orthorhombic Cu2BaO3 in #65; r2SCAN meta-GGA; pressure coefficient of the highest-frequency mode: 4.3 cm-1/GPa; mode gamma of the highest-energy phonon: 0.61; lowest Grüneisen parameter among modes from 50 cm-1 upward: -0.4; modulus of volume elasticity: 85 GPa
body-centered cubic trisilver phosphate; r2SCAN meta-GGA; pressure coefficient of the highest-frequency mode: 5.4 cm-1/GPa; mode gamma of the highest-energy phonon: 0.51; lowest Grüneisen parameter among modes from 50 cm-1 upward: 0.25; modulus of volume elasticity: 93 GPa
B1 baria; r2SCAN meta-GGA; pressure coefficient of the highest-frequency mode: 7.9 cm-1/GPa; mode gamma of the highest-energy phonon: 5.80; lowest Grüneisen parameter among modes from 50 cm-1 upward: 5.8; modulus of volume elasticity: 76 GPa; vs measured: bulk modulus 66.2 GPa (6-coordinated)
triclinic In2O5P in #2; r2SCAN meta-GGA; pressure coefficient of the highest-frequency mode: 2.3 cm-1/GPa; mode gamma of the highest-energy phonon: 0.20; lowest Grüneisen parameter among modes from 50 cm-1 upward: 0.2; modulus of volume elasticity: 94 GPa
orthorhombic Sn2IrCa in #63; r2SCAN meta-GGA; pressure coefficient of the highest-frequency mode: 5.0 cm-1/GPa; mode gamma of the highest-energy phonon: 2.02; lowest Grüneisen parameter among modes from 50 cm-1 upward: 0.8; modulus of volume elasticity: 82 GPa
AgScSe2 in P-3m1; r2SCAN meta-GGA; pressure coefficient of the highest-frequency mode: 3.9 cm-1/GPa; mode gamma of the highest-energy phonon: 1.00; lowest Grüneisen parameter among modes from 50 cm-1 upward: 1.0; modulus of volume elasticity: 68 GPa
HgTe in P3221; r²SCAN+rVV10; pressure coefficient of the highest-frequency mode: -0.8 cm-1/GPa; mode gamma of the highest-energy phonon: -0.13; lowest Grüneisen parameter among modes from 50 cm-1 upward: -0.9; modulus of volume elasticity: 26 GPa; vs measured: HgTe (F-43m): bulk modulus 45.5 GPa
hexagonal EuGe3 in #194; r2SCAN meta-GGA; pressure coefficient of the highest-frequency mode: -1.6 cm-1/GPa; mode gamma of the highest-energy phonon: -0.39; lowest Grüneisen parameter among modes from 50 cm-1 upward: -0.39; modulus of volume elasticity: 48 GPa
β-divanadium pentoxide in #11; r²SCAN+rVV10; pressure coefficient of the highest-frequency mode: 0.7 cm-1/GPa; mode gamma of the highest-energy phonon: 0.03; lowest Grüneisen parameter among modes from 50 cm-1 upward: -0.41; modulus of volume elasticity: 44 GPa; vs measured: V2O5 (Pmmn): bulk modulus 50 GPa
orthorhombic Sc3GeSe2 in #71; r2SCAN meta-GGA; pressure coefficient of the highest-frequency mode: 4.4 cm-1/GPa; mode gamma of the highest-energy phonon: 1.44; lowest Grüneisen parameter among modes from 50 cm-1 upward: 0.1; modulus of volume elasticity: 83 GPa
rhombohedral WMn3O6 in #148; r²SCAN+U; pressure coefficient of the highest-frequency mode: 2.6 cm-1/GPa; mode gamma of the highest-energy phonon: 0.44; lowest Grüneisen parameter among modes from 50 cm-1 upward: 0.32; modulus of volume elasticity: 136 GPa
Ta4Ni2N in Fd-3m; r2SCAN meta-GGA; pressure coefficient of the highest-frequency mode: 3.6 cm-1/GPa; mode gamma of the highest-energy phonon: 1.53; lowest Grüneisen parameter among modes from 50 cm-1 upward: 0.6; modulus of volume elasticity: 259 GPa
3R-tantalum(IV) selenide; r²SCAN+rVV10; pressure coefficient of the highest-frequency mode: 1.3 cm-1/GPa; mode gamma of the highest-energy phonon: 0.18; lowest Grüneisen parameter among modes from 50 cm-1 upward: 0.18; modulus of volume elasticity: 36 GPa; vs measured: TaSe2 (phase not stated): bulk modulus 44 GPa
tetragonal MoLa2O6 in #142; r2SCAN meta-GGA; pressure coefficient of the highest-frequency mode: 2.6 cm-1/GPa; mode gamma of the highest-energy phonon: 0.30; lowest Grüneisen parameter among modes from 50 cm-1 upward: -0.72; modulus of volume elasticity: 104 GPa
Ir3Sn7 in Im-3m; r2SCAN meta-GGA; pressure coefficient of the highest-frequency mode: 3.0 cm-1/GPa; mode gamma of the highest-energy phonon: 1.70; lowest Grüneisen parameter among modes from 50 cm-1 upward: 0.9; modulus of volume elasticity: 128 GPa
rhombohedral RuSr4O6 in #167; r2SCAN meta-GGA; pressure coefficient of the highest-frequency mode: 5.0 cm-1/GPa; mode gamma of the highest-energy phonon: 0.91; lowest Grüneisen parameter among modes from 50 cm-1 upward: 0.82; modulus of volume elasticity: 105 GPa
Y4Zr3O12 in P-1; r2SCAN meta-GGA; pressure coefficient of the highest-frequency mode: 4.1 cm-1/GPa; mode gamma of the highest-energy phonon: 0.97; lowest Grüneisen parameter among modes from 50 cm-1 upward: -2.6; modulus of volume elasticity: 167 GPa
rhombohedral Cd4MgS5 in #160; r²SCAN+rVV10; pressure coefficient of the highest-frequency mode: 7.7 cm-1/GPa; mode gamma of the highest-energy phonon: 1.27; lowest Grüneisen parameter among modes from 50 cm-1 upward: -2.0; modulus of volume elasticity: 62 GPa
tetragonal CaGeN2 in #122; r2SCAN meta-GGA; pressure coefficient of the highest-frequency mode: 5.9 cm-1/GPa; mode gamma of the highest-energy phonon: 0.84; lowest Grüneisen parameter among modes from 50 cm-1 upward: -0.27; modulus of volume elasticity: 111 GPa
Lu6IrO12 in R-3; r2SCAN meta-GGA; pressure coefficient of the highest-frequency mode: 4.3 cm-1/GPa; mode gamma of the highest-energy phonon: 0.99; lowest Grüneisen parameter among modes from 50 cm-1 upward: 0.86; modulus of volume elasticity: 165 GPa
orthorhombic NiCoSi in #62; r2SCAN meta-GGA; pressure coefficient of the highest-frequency mode: 3.3 cm-1/GPa; mode gamma of the highest-energy phonon: 1.68; lowest Grüneisen parameter among modes from 50 cm-1 upward: 1.08; modulus of volume elasticity: 208 GPa
tetragonal Pd2TbGe2 in #139; r2SCAN meta-GGA; pressure coefficient of the highest-frequency mode: 4.7 cm-1/GPa; mode gamma of the highest-energy phonon: 2.17; lowest Grüneisen parameter among modes from 50 cm-1 upward: 1.81; modulus of volume elasticity: 123 GPa
orthorhombic CaSr3Se4 in #65; r²SCAN+rVV10; pressure coefficient of the highest-frequency mode: 5.1 cm-1/GPa; mode gamma of the highest-energy phonon: 1.20; lowest Grüneisen parameter among modes from 50 cm-1 upward: -0.1; modulus of volume elasticity: 48 GPa
BaY2ZnO5 in Pnma; r2SCAN meta-GGA; pressure coefficient of the highest-frequency mode: 5.8 cm-1/GPa; mode gamma of the highest-energy phonon: 1.33; lowest Grüneisen parameter among modes from 50 cm-1 upward: 0.84; modulus of volume elasticity: 137 GPa
kagome Fe3Sn2 in R-3m; r2SCAN meta-GGA; pressure coefficient of the highest-frequency mode: 4.2 cm-1/GPa; mode gamma of the highest-energy phonon: 1.31; modulus of volume elasticity: 82 GPa
rhombohedral AlInZn3O6 in #160; r2SCAN meta-GGA; pressure coefficient of the highest-frequency mode: 4.4 cm-1/GPa; mode gamma of the highest-energy phonon: 1.09; lowest Grüneisen parameter among modes from 50 cm-1 upward: -2.2; modulus of volume elasticity: 171 GPa
1T-titanium(IV) selenide in #164; r²SCAN+rVV10; pressure coefficient of the highest-frequency mode: 6.3 cm-1/GPa; mode gamma of the highest-energy phonon: 0.63; lowest Grüneisen parameter among modes from 50 cm-1 upward: 0.5; modulus of volume elasticity: 30 GPa
NiBi2 in C2/m; r²SCAN+rVV10; pressure coefficient of the highest-frequency mode: 2.5 cm-1/GPa; mode gamma of the highest-energy phonon: 0.60; lowest Grüneisen parameter among modes from 50 cm-1 upward: 0.35; modulus of volume elasticity: 51 GPa
Mg2(SeO3)F2 in Pnma; r2SCAN meta-GGA; pressure coefficient of the highest-frequency mode: 4.6 cm-1/GPa; mode gamma of the highest-energy phonon: 0.41; lowest Grüneisen parameter among modes from 50 cm-1 upward: 0.1; modulus of volume elasticity: 77 GPa
orthorhombic Ga2NiEr in #63; r2SCAN meta-GGA; pressure coefficient of the highest-frequency mode: 3.5 cm-1/GPa; mode gamma of the highest-energy phonon: 1.56; lowest Grüneisen parameter among modes from 50 cm-1 upward: 1.15; modulus of volume elasticity: 104 GPa
monoclinic tetraboron carbide in #8; r2SCAN meta-GGA; pressure coefficient of the highest-frequency mode: 4.2 cm-1/GPa; mode gamma of the highest-energy phonon: 0.64; lowest Grüneisen parameter among modes from 50 cm-1 upward: -0.74; modulus of volume elasticity: 245 GPa; vs measured: B4C (rhombohedral boron carbide, R-3m): bulk modulus 243 GPa (single crystal, single-crystal synchrotron XRD in diamond anvil cell to 74 GPa)
double perovskite InSr2SbO6; r2SCAN meta-GGA; pressure coefficient of the highest-frequency mode: 7.3 cm-1/GPa; mode gamma of the highest-energy phonon: 1.52; lowest Grüneisen parameter among modes from 50 cm-1 upward: 0.77; modulus of volume elasticity: 153 GPa